LDA predicts that neutral antisite Se on the Nb sublattice in Na3NbS2Se2 [No. 42] (supercell of 32 atoms) has a calculated largest eigenvalue gap in the neighborhood of the Fermi level of 1.246 eV and a calculated E_LUMO − E_HOMO of 0.000 eV.
PBEsol predicts that RbKSb2S4 [C2] has a calculated largest eigenvalue gap in the neighborhood of the Fermi level of 1.502 eV and a calculated E_LUMO − E_HOMO of 1.502 eV.
r2SCAN gives neutral antisite Te on the Sb sublattice in Ba4SbTe2Br [No. 139] (supercell of 40 atoms) a calculated largest eigenvalue gap in the neighborhood of the Fermi level of 1.035 eV and a calculated E_LUMO − E_HOMO of 0.000 eV.
r2SCAN+rVV10 gives Br incorporated on the O sublattice (4-fold site) in gamma-Ba4Ta2O9 [No. 176] (1/18 substitution) a calculated largest eigenvalue gap in the neighborhood of the Fermi level of 3.025 eV and a calculated E_LUMO − E_HOMO of 1.044 eV.
HSE06 gives Br incorporated on the I sublattice (5-fold site) in Li2MgI4 [No. 65] (1/16 substitution) a calculated largest eigenvalue gap in the neighborhood of the Fermi level of 4.423 eV and a calculated E_LUMO − E_HOMO of 4.423 eV.
PBEsol+D3(BJ) predicts that Sb incorporated on the Ge sublattice in Sr4GeTeI2 [No. 10] (1/4 substitution) has a calculated largest eigenvalue gap in the neighborhood of the Fermi level of 0.261 eV and a calculated E_LUMO − E_HOMO of 0.000 eV.
BLYP gives In5GaP5As [No. 25] a calculated largest eigenvalue gap in the neighborhood of the Fermi level of 0.505 eV and a calculated E_LUMO − E_HOMO of 0.505 eV.
HSE06 predicts that As substituting for Sb (site 2 of 5) in BeSb2 [C2/c] (1 in 32) has a calculated largest eigenvalue gap in the neighborhood of the Fermi level of 0.685 eV and a calculated E_LUMO − E_HOMO of 0.685 eV.
evGW0@r2SCAN gives As incorporated on the P sublattice in a sheet of NaAlP2Se6 (25% As doping) a calculated largest eigenvalue gap in the neighborhood of the Fermi level of 4.075 eV and a calculated E_LUMO − E_HOMO of 4.075 eV.
HSE06 gives monoclinic Ba2BiTaO6 a calculated largest eigenvalue gap in the neighborhood of the Fermi level of 3.541 eV and a calculated E_LUMO − E_HOMO of 3.541 eV. Experimentally, Ba2BiTaO6 (R-3) has a band gap of 3.2 eV (film, 40 nm, optical absorption).
r2SCAN+D3(BJ)-ATM predicts that BaTiN2 [P4/nmm] has a calculated largest eigenvalue gap in the neighborhood of the Fermi level of 0.990 eV and a calculated E_LUMO − E_HOMO of 0.990 eV.
MS1 gives Hf2ZrNi4Sb4 [I-42m] a calculated largest eigenvalue gap in the neighborhood of the Fermi level of 0.665 eV and a calculated E_LUMO − E_HOMO of 0.665 eV.